Crystal, Space group, System, experiment, Functional, Remark, Result
rubidium hydrosulfide (RbHS), "I4/m, No. 87", on the lattice of CsHS, -, r2SCAN, without LO-TO splitting, highest-frequency Γ mode without LO–TO splitting 2557 1/cm
NbCoSi, F-43m, -, -, rSCAN, -, hole effective mass (harmonic mean over directions) 0.550 m₀
MgCdSe2, "P-4m2, No. 115", +0.75% biaxial strain in the (100) plane, -, TASK, -, "computed direct gap Eg,dir 2.928 eV"
Ag2SbTe, "P-6m2, No. 187", -, -, mBEEF, -, atomic volume 23.8 Å3/atom
CsRbTl2Hg2S4, "P2, No. 3", +1% biaxial strain in the (001) plane, -, HSE06, -, computed electronic band gap 2.25 eV
wolframite-type InVO4, P2/c, +1.5% biaxial strain in the (100) plane, unstrained InVO4 (Cmcm): highest zone-centre phonon = 918 cm⁻¹ (Raman), PBEsol, without LO-TO splitting, highest-frequency Γ mode without LO–TO splitting 797 1/cm
GaAlB2N4, "Amm2, No. 38", -1.6% biaxial strain in the (001) plane, -, PET-OMAD-S (machine-learned potential), -, atomic volume 8.0 Å3/atom
α-nitrogen, "Pa-3, No. 205", at 3 GPa, N2 (Pa-3) at ambient pressure: highest zone-centre phonon = 2328 cm⁻¹ (Raman), HSE06+D3, without LO-TO splitting, highest-frequency Γ mode without LO–TO splitting 2572 1/cm
InGa5Sb6, "P-4m2, No. 115", -, -, PBEsol, -, "min. optical phonon freq. at Γ (imag. as negative) 34.34 1/cm; isotropic average of the lattice thermal conductivity tensor at 300 K 13.53 W/mK; κL (⊥ c, 300 K) 14.97 W/mK; κph ∥ c at 300 K 10.65 W/mK; κl,avg (300 K, no isotope scattering) 13.70 W/mK"
Cs2Ga2As2O, "C2/m, No. 12", +4.5% shear strain between [100] and [010], -, SevenNet-l3i5 (machine-learned potential), without LO-TO splitting, highest-frequency Γ mode without LO–TO splitting 441 1/cm
molybdenum disilicide (MoSi2), "P4/mmm, No. 123", -, MoSi2 (I4/mmm): formation enthalpy = -134 kJ/mol (298 K), HSE06, -, formation energy per atom -0.08 eV/atom
Cs2CaMgSb2, "P-4m2, No. 115", -, -, PBEsol, -, "min. optical phonon freq. at Γ (imag. as negative) 47.60 1/cm; mean electronic dielectric constant ε∞ 7.174; isotropic average of the lattice thermal conductivity tensor at 300 K 1.273 W/mK; κL (⊥ c, 300 K) 1.559 W/mK; κph ∥ c at 300 K 0.701 W/mK; κl,avg (300 K, no isotope scattering) 1.282 W/mK"